DFT results

HgSSe2TeZn3 [Pm, No. 6] by r²SCAN → density ρ 5.960 g/cm³, average nearest-neighbor distance ⟨d_NN⟩ 2.452 Å, unit-cell parameter a 6.815 Å, lattice parameter b 4.115 Å, c-axis lattice parameter 7.099 Å, interaxial angle β in the conventional cell 90.39 °
Sn-Cu-In compound Sn2CuIn [P4/mmm, No. 123] by r²SCAN → density ρ 7.614 g/cm³, average nearest-neighbor distance ⟨d_NN⟩ 3.143 Å, unit-cell parameter a 4.602 Å, c-axis lattice parameter 4.281 Å, ⟨d⟩ from the Sn site to its 12 NNs 3.180 Å
Ta-Pt compound Ta5Pt [Cmmm, No. 65] by r²SCAN → density ρ 17.52 g/cm³, average nearest-neighbor distance ⟨d_NN⟩ 2.794 Å, unit-cell parameter a 4.616 Å, lattice parameter b 13.51 Å, c-axis lattice parameter 3.345 Å, first-shell ⟨d⟩ at the Ta site 2.992 Å
TaNbMo2 [Fm-3m] by r²SCAN → density ρ 11.62 g/cm³, average nearest-neighbor distance ⟨d_NN⟩ 2.786 Å, unit-cell parameter a 6.434 Å, minimum pair distance r_min around Mo sites 2.786 Å
CoPt2Pd2 [I4mm] by GGA-PBEsol → density ρ 15.69 g/cm³, average nearest-neighbor distance ⟨d_NN⟩ 2.635 Å, unit-cell parameter a 2.705 Å, c-axis lattice parameter 19.16 Å, ⟨d⟩ from the Pd site to its 12 NNs 2.728 Å
In4NP2Sb [Pmm2, No. 25] by r²SCAN → density ρ 5.531 g/cm³, average nearest-neighbor distance ⟨d_NN⟩ 2.406 Å, unit-cell parameter a 4.100 Å, lattice parameter b 8.374 Å, c-axis lattice parameter 5.744 Å, mean bond length at the N site for 4-fold coordination 2.252 Å
AlGa3O8Si [Cm, No. 8] by r²SCAN → density ρ 4.933 g/cm³, average nearest-neighbor distance ⟨d_NN⟩ 1.814 Å, unit-cell parameter a 12.13 Å, lattice parameter b 2.913 Å, c-axis lattice parameter 9.247 Å, interaxial angle β in the conventional cell 126.1 °
Sn3TeSe5 [P3m1] by r2SCAN+D3(BJ) → density ρ 5.940 g/cm³, average nearest-neighbor distance ⟨d_NN⟩ 2.744 Å, unit-cell parameter a 3.866 Å, c-axis lattice parameter 18.98 Å, ⟨d⟩ from the Sn site to its 6 NNs 2.754 Å
CGe3Sn4 [Amm2, No. 38] by r²SCAN → density ρ 5.680 g/cm³, average nearest-neighbor distance ⟨d_NN⟩ 2.451 Å, unit-cell parameter a 4.144 Å, lattice parameter b 8.454 Å, c-axis lattice parameter 11.76 Å, first-shell ⟨d⟩ at the Sn site 2.606 Å
Br5Fr2MoO [I4mm, No. 107] by HSE06 → density ρ 4.683 g/cm³, average nearest-neighbor distance ⟨d_NN⟩ 2.681 Å, unit-cell parameter a 7.821 Å, c-axis lattice parameter 11.10 Å, first-shell ⟨d⟩ at the Br site 2.597 Å
BeHg7SSe7 [P3m1, No. 156] by r²SCAN → density ρ 7.525 g/cm³, average nearest-neighbor distance ⟨d_NN⟩ 2.563 Å, unit-cell parameter a 4.243 Å, c-axis lattice parameter 28.28 Å, ⟨d⟩ from the Be site to its 4 NNs 2.443 Å
Mg3STe3Zn [R3m, No. 160] by r²SCAN → density ρ 3.892 g/cm³, average nearest-neighbor distance ⟨d_NN⟩ 2.615 Å, unit-cell parameter a 4.360 Å, c-axis lattice parameter 43.01 Å, ⟨d⟩ from the Mg site to its 4 NNs 2.687 Å
magnesium zinc cadmium telluride Mg2ZnCdTe4 [Pm, No. 6] by r²SCAN → density ρ 4.660 g/cm³, average nearest-neighbor distance ⟨d_NN⟩ 2.732 Å, unit-cell parameter a 7.420 Å, lattice parameter b 4.511 Å, c-axis lattice parameter 7.845 Å, interaxial angle β in the conventional cell 90.08 °
ZrTe2 (zirconium(IV) telluride) [Fd-3m, No. 227] by r²SCAN → density ρ 5.906 g/cm³, average nearest-neighbor distance ⟨d_NN⟩ 2.918 Å, unit-cell parameter a 11.59 Å, ⟨d⟩ from the Zr site to its 6 NNs 2.918 Å [experimental value: ZrTe2 (P-3m1): density 6.38 g/cm³]
lanthanum gallium copper oxide LaGa2Cu3O6 [C2/m, No. 12] by HSE06 → density ρ 6.013 g/cm³, average nearest-neighbor distance ⟨d_NN⟩ 1.918 Å, unit-cell parameter a 5.589 Å, lattice parameter b 9.682 Å, c-axis lattice parameter 6.050 Å, interaxial angle β in the conventional cell 107.6 °
strontium mercury indium germanide SrHgIn2Ge [I4mm, No. 107] by r²SCAN → density ρ 7.377 g/cm³, average nearest-neighbor distance ⟨d_NN⟩ 2.913 Å, unit-cell parameter a 4.764 Å, c-axis lattice parameter 11.71 Å, ⟨d⟩ from the Hg site to its 5 NNs 2.842 Å
Ag2Cs2MgSe4Zn [C222, No. 21] by r²SCAN → density ρ 4.928 g/cm³, average nearest-neighbor distance ⟨d_NN⟩ 2.748 Å, unit-cell parameter a 6.254 Å, lattice parameter b 14.52 Å, c-axis lattice parameter 6.583 Å, mean bond length at the Mg site for 4-fold coordination 2.586 Å
Pt-Zn-Au compound Pt2Zn5Au [I4/mmm, No. 139] by r²SCAN → density ρ 12.96 g/cm³, average nearest-neighbor distance ⟨d_NN⟩ 2.657 Å, unit-cell parameter a 4.025 Å, c-axis lattice parameter 14.45 Å, mean bond length at the Au site for 12-fold coordination 2.788 Å, mean bond length at the Zn site for 12-fold coordination 2.760 Å
Pt-Au compound PtAu2 [P-3m1, No. 164] by r²SCAN → density ρ 19.56 g/cm³, average nearest-neighbor distance ⟨d_NN⟩ 2.856 Å, unit-cell parameter a 2.861 Å, c-axis lattice parameter 7.053 Å, ⟨d⟩ from the Au site to its 12 NNs 2.872 Å
NaHS [P21/m] by r²SCAN → density ρ 1.828 g/cm³, average nearest-neighbor distance ⟨d_NN⟩ 1.770 Å, unit-cell parameter a 3.909 Å, lattice parameter b 4.451 Å, c-axis lattice parameter 5.942 Å, interaxial angle β in the conventional cell 99.81 ° [experimental value: a = 3.916, b = 4.454, c = 5.938 Å (4 K, neutron powder diffraction, on the paper's own axes); NaHS (rhombohedral, R-3m): density 1.79 g/cm³]
Ti-Zr-Zn compound TiZrZn2 [Fm-3m, No. 225] by r²SCAN → density ρ 6.660 g/cm³, average nearest-neighbor distance ⟨d_NN⟩ 2.796 Å, unit-cell parameter a 6.456 Å, ⟨d⟩ from the Ti site to its 8 NNs 2.796 Å
manganese nickel phosphide MnNiP4 [P2/m, No. 10] by r²SCAN → density ρ 5.016 g/cm³, average nearest-neighbor distance ⟨d_NN⟩ 2.233 Å, unit-cell parameter a 4.908 Å, lattice parameter b 2.838 Å, c-axis lattice parameter 5.644 Å, interaxial angle β in the conventional cell 90.08 °
LuO7ScSi2 [C2, No. 5] by r²SCAN → density ρ 4.866 g/cm³, average nearest-neighbor distance ⟨d_NN⟩ 1.723 Å, unit-cell parameter a 6.654 Å, lattice parameter b 8.663 Å, c-axis lattice parameter 4.698 Å, interaxial angle β in the conventional cell 102.0 °
TlLaSTe [R3m] by r²SCAN → density ρ 6.190 g/cm³, average nearest-neighbor distance ⟨d_NN⟩ 3.094 Å, unit-cell parameter a 4.470 Å, c-axis lattice parameter 23.39 Å, ⟨d⟩ from the Tl site to its 6 NNs 3.428 Å
cadmium magnesium zinc selenide Cd2Mg3ZnSe6 [P1, No. 1] by GGA-PBEsol → density ρ 4.439 g/cm³, average nearest-neighbor distance ⟨d_NN⟩ 2.523 Å, unit-cell parameter a 7.260 Å, lattice parameter b 7.260 Å, c-axis lattice parameter 7.264 Å, ⟨d⟩ from the Se site to its 4 NNs 2.570 Å
SiSn [P-4m2] by r²SCAN → density ρ 4.508 g/cm³, average nearest-neighbor distance ⟨d_NN⟩ 2.547 Å, unit-cell parameter a 4.222 Å, c-axis lattice parameter 12.13 Å, ⟨d⟩ from the Sn site to its 4 NNs 2.680 Å
copper tin lead telluride Cu4SnPbTe6 [Cm, No. 8] by r²SCAN → density ρ 6.369 g/cm³, average nearest-neighbor distance ⟨d_NN⟩ 2.614 Å, unit-cell parameter a 7.513 Å, lattice parameter b 13.14 Å, c-axis lattice parameter 7.508 Å, interaxial angle β in the conventional cell 108.7 °
LiBa4AgC2O10 [I-42m] by r²SCAN → density ρ 5.396 g/cm³, average nearest-neighbor distance ⟨d_NN⟩ 1.852 Å, unit-cell parameter a 5.846 Å, c-axis lattice parameter 15.28 Å, ⟨d⟩ from the Ag site to its 4 NNs 1.996 Å
Ti-Nb-Mo-Cu compound TiNbMoCu [F-43m, No. 216], -1% biaxial strain in the (001) plane by r²SCAN → density ρ 8.079 g/cm³, average nearest-neighbor distance ⟨d_NN⟩ 2.717 Å, shortest Nb–neighbor distance in the first coordination shell 2.717 Å, longest Nb–X distance (X = first-shell neighbor) 2.717 Å, strain perpendicular to the (001) plane 1.424 %
As2TeZn [R3m, No. 160] by r2SCAN+D3(BJ) → density ρ 5.744 g/cm³, average nearest-neighbor distance ⟨d_NN⟩ 2.513 Å, unit-cell parameter a 3.997 Å, c-axis lattice parameter 21.49 Å, first-shell ⟨d⟩ at the As site 2.567 Å
zirconium cadmium nitride Zr2CdN [Cmcm, No. 63] by r²SCAN → density ρ 7.534 g/cm³, average nearest-neighbor distance ⟨d_NN⟩ 2.378 Å, unit-cell parameter a 3.291 Å, lattice parameter b 18.10 Å, c-axis lattice parameter 4.572 Å, ⟨d⟩ from the Cd site to its 2 NNs 2.758 Å
hafnium zinc nitride Hf2ZnN [R-3m, No. 166] by GGA-PBEsol → density ρ 11.98 g/cm³, average nearest-neighbor distance ⟨d_NN⟩ 2.381 Å, unit-cell parameter a 3.198 Å, c-axis lattice parameter 20.50 Å, ⟨d⟩ from the Hf site to its 3 NNs 2.224 Å